{"formula": "Zn4SeS3", "sg": "P-43m", "xc": "PET-OMAD-S (machine-learned potential)", "shear modulus (Hill average) [GPa]": 32.14, "Young's modulus (Hill average) [GPa]": 83.89, "highest zone-centre vibration of the computed cell [cm⁻¹]": 308.4, "energy of mixing from ZnSe and ZnS in the F-43m structure [meV/atom]": 6.939, "Poisson's ratio (Hill average)": 0.305, "longitudinal speed of sound in a polycrystal [km/s]": 5.025}
{"formula": "B1 LiCl", "xc": "GGA-PBE", "shear modulus (Hill average) [GPa]": 20.41, "Young's modulus (Hill average) [GPa]": 50.45, "elastic constant C11 [GPa]": 52.00, "elastic constant C12 [GPa]": 21.76, "elastic constant C44 [GPa]": 24.95, "Poisson's ratio (Hill average)": 0.236, "experiment": "shear modulus = 19.23 GPa (NaCl structure, polycrystal, 298 K, Voigt-Reuss-Hill average of single-crystal constants, from single-crystal elastic constants), Young's modulus = 47.97 GPa (NaCl structure, polycrystal, 298 K, Voigt-Reuss-Hill average of single-crystal constants, from single-crystal elastic constants), C11 = 49.43 GPa (NaCl structure, single crystal, 298 K, adiabatic, ultrasonic), C12 = 22.8 GPa (rock-salt, single crystal, 298 K), C44 = 24.6 GPa (single crystal, 300 K), Poisson's ratio = 0.217 (rock salt, 300 K, Hill average of single-crystal constants, ultrasonic pulse)"}
{"formula": "TaHfWC3", "sg": "I4mm", "xc": "PET-OMAD-S (machine-learned potential)", "shear modulus (Hill average) [GPa]": 139.5, "Young's modulus (Hill average) [GPa]": 361.7, "elastic constant C11 [GPa]": 499.1, "elastic constant C12 [GPa]": 260.1, "elastic constant C13 [GPa]": 127.2, "elastic constant C33 [GPa]": 630.6}
{"formula": "diamond-cubic Ge", "sg": "Fd-3m", "case": "at 4.5 GPa", "xc": "PET-OMAD-S (machine-learned potential)", "shear modulus (Hill average) [GPa]": 40.55, "Young's modulus (Hill average) [GPa]": 104.8, "elastic constant C11 [GPa]": 122.1, "elastic constant C12 [GPa]": 65.10, "elastic constant C44 [GPa]": 51.37, "Poisson's ratio (Hill average)": 0.292, "experiment": "Ge (Fd-3m): Young's modulus = 131.6 GPa (isotropic aggregate from single-crystal data); Ge (Fd-3m) at ambient pressure: C11 = 129.2 GPa (single crystal, 273 K, high purity), C12 = 47.9 GPa (single crystal, 293 K, ultrasonic), Poisson's ratio = 0.28; Ge (diamond cubic, Fd-3m) at ambient pressure: shear modulus = 52 GPa (300 K, square root of c44(c11-c12)/2 from single-crystal constants); Ge (diamond structure, Fd-3m) at ambient pressure: C44 = 67.7 GPa (298 K)"}
{"formula": "TiTaAl2", "sg": "P4/mmm", "xc": "MACE-MPA-0 (machine-learned potential)", "shear modulus (Hill average) [GPa]": 65.37, "Young's modulus (Hill average) [GPa]": 171.6, "elastic constant C11 [GPa]": 285.3, "elastic constant C12 [GPa]": 73.42, "elastic constant C13 [GPa]": 113.7, "elastic constant C33 [GPa]": 204.3}
{"formula": "rock-salt YS", "case": "at a pressure of 0.5 GPa", "xc": "PET-OMAD-S (machine-learned potential)", "shear modulus (Hill average) [GPa]": 41.33, "Young's modulus (Hill average) [GPa]": 108.8, "elastic constant C11 [GPa]": 251.0, "elastic constant C12 [GPa]": 22.60, "elastic constant C44 [GPa]": 17.51, "Poisson's ratio (Hill average)": 0.316, "experiment": "YS (Fm-3m) at ambient pressure: Young's modulus = 125.5 GPa (single crystal, isotropic average of ultrasonic single-crystal elastic constants), C11 = 250 GPa, C12 = 20 GPa, C44 = 30 GPa, Poisson's ratio = 0.284 (single crystal, isotropic average of ultrasonic single-crystal elastic constants); YS (NaCl type, Fm-3m) at ambient pressure: shear modulus = 48.88 GPa (polycrystal)"}
{"formula": "beta-SrSi2", "xc": "PET-OMAD-S (machine-learned potential)", "shear modulus (Hill average) [GPa]": 37.87, "Young's modulus (Hill average) [GPa]": 92.39, "elastic constant C11 [GPa]": 84.50, "elastic constant C12 [GPa]": 32.37, "elastic constant C13 [GPa]": 29.79, "elastic constant C33 [GPa]": 157.2}
{"formula": "antifluorite Na2O", "case": "at a pressure of 5 GPa", "xc": "GGA-PBEsol", "shear modulus (Hill average) [GPa]": 37.98, "Young's modulus (Hill average) [GPa]": 96.49, "elastic constant C11 [GPa]": 132.1, "elastic constant C12 [GPa]": 39.06, "elastic constant C44 [GPa]": 33.16}
{"formula": "rock-salt SrO", "sg": "Fm-3m", "xc": "GGA-PBEsol", "shear modulus (Hill average) [GPa]": 59.48, "Young's modulus (Hill average) [GPa]": 147.3, "elastic constant C11 [GPa]": 185.6, "elastic constant C12 [GPa]": 47.96, "elastic constant C44 [GPa]": 53.96, "experiment": "shear modulus = 58.72 GPa (rock salt, single crystal, 300 K, Hill average from single-crystal constants, ultrasonic pulse), Young's modulus = 143 GPa (cubic, polycrystal, 293 K, isotropic average from single-crystal data), C11 = 172.6 GPa (single crystal, 200 K), C12 = 45 GPa (ultrasonic pulse-echo), C44 = 59.5 GPa (single crystal, 200 K)"}
{"formula": "TiTaZrAl5", "sg": "P4/mmm", "xc": "PET-OMAD-S (machine-learned potential)", "shear modulus (Hill average) [GPa]": 66.09, "Young's modulus (Hill average) [GPa]": 165.1, "elastic constant C11 [GPa]": 168.7, "elastic constant C12 [GPa]": 96.86, "elastic constant C13 [GPa]": 67.27, "elastic constant C33 [GPa]": 185.7}
{"formula": "RuIrCuAg", "sg": "No. 99", "xc": "PET-OMat-S (machine-learned potential)", "shear modulus (Hill average) [GPa]": 84.00, "Young's modulus (Hill average) [GPa]": 216.8, "elastic constant C11 [GPa]": 336.7, "elastic constant C12 [GPa]": 82.82, "elastic constant C13 [GPa]": 131.0, "elastic constant C33 [GPa]": 208.9}
{"formula": "WSiC2", "sg": "No. 115", "xc": "SevenNet-0 (machine-learned potential)", "shear modulus (Hill average) [GPa]": 45.34, "Young's modulus (Hill average) [GPa]": 127.9, "elastic constant C11 [GPa]": 377.4, "elastic constant C12 [GPa]": 124.1, "elastic constant C13 [GPa]": 212.6, "elastic constant C33 [GPa]": 284.6}
{"formula": "NiSi2", "sg": "Fm-3m", "xc": "PET-OMAD-S (machine-learned potential)", "shear modulus (Hill average) [GPa]": 49.34, "Young's modulus (Hill average) [GPa]": 133.9, "elastic constant C11 [GPa]": 215.9, "elastic constant C12 [GPa]": 125.4, "elastic constant C44 [GPa]": 52.27, "highest zone-centre vibration of the computed cell [cm⁻¹]": 392.8}
{"formula": "Si", "xc": "PET-OMAD-S (machine-learned potential)", "shear modulus (Hill average) [GPa]": 50.73, "Young's modulus (Hill average) [GPa]": 127.6, "elastic constant C11 [GPa]": 137.4, "elastic constant C12 [GPa]": 63.01, "elastic constant C44 [GPa]": 62.44, "Poisson's ratio (Hill average)": 0.258, "experiment": "shear modulus = 64 GPa (300 K), Young's modulus = 160 GPa (298 K), C11 = 165.7 GPa (single crystal, 298 K, adiabatic), C12 = 63.9 GPa (diamond cubic, single crystal, 300 K, picosecond acoustics phonon imaging), C44 = 79.6 GPa (single crystal, 298 K, adiabatic), Poisson's ratio = 0.28 (diamond cubic, 300 K, (100) orientation)"}
{"formula": "NaLi2Rh3O6", "sg": "No. 12", "xc": "GGA-PBEsol", "shear modulus (Hill average) [GPa]": 59.39, "Young's modulus (Hill average) [GPa]": 154.5, "highest zone-centre vibration of the computed cell [cm⁻¹]": 571.6, "energy of mixing from NaRhO2 and LiRhO2 in the R-3m structure [meV/atom]": 16.29, "Poisson's ratio (Hill average)": 0.300, "longitudinal speed of sound in a polycrystal [km/s]": 5.791}
{"formula": "TlBiTe2", "sg": "No. 166", "xc": "PET-OMAD-S (machine-learned potential)", "shear modulus (Hill average) [GPa]": 17.55, "Young's modulus (Hill average) [GPa]": 44.42, "elastic constant C11 [GPa]": 60.56, "elastic constant C12 [GPa]": 18.87, "elastic constant C13 [GPa]": 22.90, "elastic constant C33 [GPa]": 38.94}
{"formula": "GaP", "xc": "GGA-PBEsol", "shear modulus (Hill average) [GPa]": 53.55, "Young's modulus (Hill average) [GPa]": 132.8, "elastic constant C11 [GPa]": 135.2, "elastic constant C12 [GPa]": 59.79, "elastic constant C44 [GPa]": 67.72, "Poisson's ratio (Hill average)": 0.239, "experiment": "shear modulus = 56.5 GPa, Young's modulus = 140 GPa, C11 = 141.2 GPa (zincblende, single crystal, 300 K, n-type, 1-8e16 cm-3), C12 = 62.53 GPa (single crystal, 300 K), C44 = 70.3 GPa (quoted from Yogurtcu et al. 1981), Poisson's ratio = 0.31 (single crystal)"}
{"formula": "B3N2P", "sg": "I-4m2", "xc": "PET-OMAD-S (machine-learned potential)", "shear modulus (Hill average) [GPa]": 233.6, "Young's modulus (Hill average) [GPa]": 539.3, "elastic constant C11 [GPa]": 517.4, "elastic constant C12 [GPa]": 74.04, "elastic constant C13 [GPa]": 147.9, "elastic constant C33 [GPa]": 583.2}
{"formula": "MgGeN2", "sg": "No. 166", "case": "under uniaxial strain of +0.8% in the [0001] direction", "xc": "GGA-PBEsol", "shear modulus (Hill average) [GPa]": 149.6, "Young's modulus (Hill average) [GPa]": 356.3, "elastic constant C11 [GPa]": 450.9, "elastic constant C12 [GPa]": 112.5, "elastic constant C13 [GPa]": 45.94}
{"formula": "C40 CrSi2", "xc": "PET-OMAD-S (machine-learned potential)", "shear modulus (Hill average) [GPa]": 142.0, "Young's modulus (Hill average) [GPa]": 344.9, "elastic constant C11 [GPa]": 402.4, "elastic constant C12 [GPa]": 69.93, "elastic constant C13 [GPa]": 121.5, "elastic constant C33 [GPa]": 383.6, "experiment": "shear modulus = 147 GPa, Young's modulus = 347 GPa, C11 = 372.2 GPa (single crystal), C12 = 45.3 GPa (single crystal), C13 = 82.6 GPa (single crystal), C33 = 385.2 GPa (single crystal)"}
{"formula": "GaAlP2", "sg": "No. 156", "xc": "GGA-PBEsol", "shear modulus (Hill average) [GPa]": 47.78, "Young's modulus (Hill average) [GPa]": 120.8, "elastic constant C11 [GPa]": 155.8, "elastic constant C12 [GPa]": 57.07, "elastic constant C13 [GPa]": 41.12}
{"formula": "delafossite LaCuO2", "sg": "No. 166", "xc": "GGA-PBEsol", "shear modulus (Hill average) [GPa]": 26.64, "Young's modulus (Hill average) [GPa]": 74.03, "elastic constant C11 [GPa]": 166.2, "elastic constant C12 [GPa]": 72.10, "elastic constant C13 [GPa]": 81.67}
{"formula": "TiSiO4", "sg": "No. 119", "xc": "MACE-MPA-0 (machine-learned potential)", "remark": "doubtful: the cell's symmetry or starting geometry may have kept it from a lower structure", "shear modulus (Hill average) [GPa]": 26.73, "Young's modulus (Hill average) [GPa]": 73.93}
{"formula": "cubic BAs", "case": "at a pressure of 3 GPa", "xc": "GGA-PBE", "shear modulus (Hill average) [GPa]": 129.1, "Young's modulus (Hill average) [GPa]": 298.4, "elastic constant C11 [GPa]": 281.4, "elastic constant C12 [GPa]": 75.72, "elastic constant C44 [GPa]": 150.4, "experiment": "BAs (F-43m) at ambient pressure: C12 = 76 GPa (single crystal, 295 K, picosecond interferometry), C44 = 173 GPa (single crystal, 295 K, picosecond interferometry); BAs (cubic, F-43m) at ambient pressure: shear modulus = 128 GPa, Young's modulus = 388 GPa (single crystal), C11 = 285 GPa (single crystal, 298 K)"}